compound, space group, system, measured, functional, remark, result
moganite (SiO2), C2/c, "(001) facet, 3.4 Å film", SiO2 (amorphous): mean surface energy 0.27 J/m² (surface enthalpy), non-SCC DFTB (tight binding), -, surface formation energy 1.03 J/m^2
HfSn2Se6, C2/m, "atomically thin sheet, 2 layers", -, DFT (LDA), -, E_vac − E_CBM 5.87 eV
(010) Li2Au3Sn surface, C2/m, 6.3 Å film, -, DFT (PBE), -, calculated electronic band gap 0.00 eV
ordered InSe0.25S0.75, Pm-3m, -, -, DFT (LDA), -, heat of formation -0.53 eV/atom
antiperovskite Ca3NBi, Pm-3m, -, -, rSCAN, doubtful: it includes the strain energy of another functional's geometry, heat of formation -1.19 eV/atom
AlN, -, -, "formation enthalpy -318 kJ/mol (298 K, Kubaschewski thermochemical tables)", PBEsol+D3(BJ), doubtful: it includes the strain energy of another functional's geometry, heat of formation -1.69 eV/atom
(100) ZrO2 surface, P42/nmc, 10.8 Å film, "ZrO2 (tetragonal, P42/nmc): mean surface energy 0.9 J/m² (nanostructure, surface enthalpy, nanocrystalline samples, area from XRD crystallite size, oxide melt solution calorimetry)", PW91, doubtful: it includes the strain energy of another functional's geometry, surface formation energy 1.08 J/m^2
(110) HfGeTe4 surface, Cmc21, 7.7 Å film, bulk HfGeTe4 (Cmc21): band gap 0.6 eV (UV-vis-NIR absorption), HSE06@PBE, -, calculated electronic band gap 0.98 eV